DFT results

At the LDA level, Na4HgP2 in No. 166 shows a heat of formation of -0.4 eV per atom.
According to r²SCAN, Li2AgBiI6 in No. 146 has a heat of formation of -0.9 eV per atom.
According to r²SCAN, TiAg2 in Cmcm (remark: not the ground state) has a density of electronic states g(E) within roughly 0.2 eV on either side of the Fermi level of 0.447 states/eV per atom, a spin polarization around the Fermi energy of 14.90 % and a largest on-site spin moment of 0.701 μ_B.
At the r²SCAN+SOC level, InGa2B2Sb5 in No. 160 shows a cell volume per atom of 26 Å^3/atom.
At the HSE06 level, Sr6SiGeO2 in No. 44 (at 2 GPa) (remark: without LO-TO splitting) shows a maximum zone-center phonon frequency (no LO-TO splitting) of 367 cm⁻¹.
According to RS-DDH, Zn2ZrO4 in Fd-3m has a computed E_g (direct) of 5.184 eV.
According to r²SCAN+SOC, ZrWTi2Si4 in No. 6 has a cell volume per atom of 15 Å^3/atom.
At the PET-MAD-S 1.6 (machine-learned potential) level, chalcopyrite CuBSe2 in I-42d shows a cell volume per atom of 17 Å^3/atom.
In the lab, unstrained CoSn2 (I4/mcm) shows a volume of 18.42 Å³/atom (diffraction). According to HSE06, cobalt distannide in No. 225 (-0.5% isotropic strain within the (001) plane) has a cell volume per atom of 19 Å^3/atom.
At the r²SCAN+SOC level, Y3InN in No. 221 (+0.75% isotropic strain within the (001) plane) shows a density of electronic states g(E) within roughly 0.2 eV on either side of the Fermi level of 0.403 states/eV per atom, a strain energy per atom of 1.590 meV/atom and an average in-plane stress (tensile positive) of 1.501 GPa.
At the LDA level, RbKSb2S4 in C2 shows a reciprocal of the direction-averaged inverse hole effective mass of 1.362 m₀.
According to PET-OMat-S+D3(BJ) (machine-learned potential), antifluorite dicalcium stannide (uniaxial strain ∥ [001]: +2%) has a cell volume per atom of 35 Å^3/atom.
At the r²SCAN level, MgCd3In2Bi2 in No. 69 shows a density of 8.056 g/cm³, a mean nearest-neighbor separation of 3.102 Å, a unit cell dimension a of 8.757 Å, a unit-cell parameter b of 8.790 Å, a c-axis lattice parameter of 10.81 Å and an avg. distance from Mg to its 12 NNs of 3.354 Å.
At the r²SCAN level, CuAu-ordered GaAlN2 (at 6 GPa) (remark: without LO-TO splitting) shows a maximum zone-center phonon frequency (no LO-TO splitting) of 733 cm⁻¹.
At the r²SCAN level, Cs2Ag2SeTe in No. 99 shows a cell volume per atom of 33 Å^3/atom.
At the PET-OMat-S (machine-learned potential) level, Ti6GeSi in P-6m2 shows a softest optical mode frequency at q = 0 (negative if unstable) of 67.33 cm⁻¹.
In the lab, Cu2Sb (P4/nmm) shows a volume of 16.28 Å³/atom (diffraction). At the r²SCAN+SOC level, Cu2Sb in P4/nmm shows a cell volume per atom of 16 Å^3/atom.
According to PBEsol, Lu2Ru3Pt in No. 166 has a softest optical mode frequency at q = 0 (negative if unstable) of 82.91 cm⁻¹.
According to LDA, ZrHfN2 in No. 187 (at the lattice parameters of ZrMoN2) has a density of electronic states g(E) within roughly 0.2 eV on either side of the Fermi level of 0.301 states/eV per atom and an average Fermi velocity of 5.211 10⁵ m/s.
At the PBEsol level, Cd2Be2S3Se in No. 38 (at 7.5 GPa) shows a cell volume per atom of 18 Å^3/atom.
At the HSE06 level, AlW2Ti in No. 44 shows a computed band-gap energy of 0.0 eV.
According to PBEsol, Al6SbAs5 in Cm (on the lattice of Ga6SbAs5) has a density of electronic states g(E) within roughly 0.4 eV on either side of the Fermi level of 0.072 states/eV per atom.
According to PBEsol, Zn2Al2O5 in No. 46 has a CBM effective mass of 0.31 m₀.
According to r²SCAN, VCo2Zn in No. 123 (+4.5% [110]/[001] shear strain) (remark: without LO-TO splitting) has a maximum zone-center phonon frequency (no LO-TO splitting) of 296 cm⁻¹.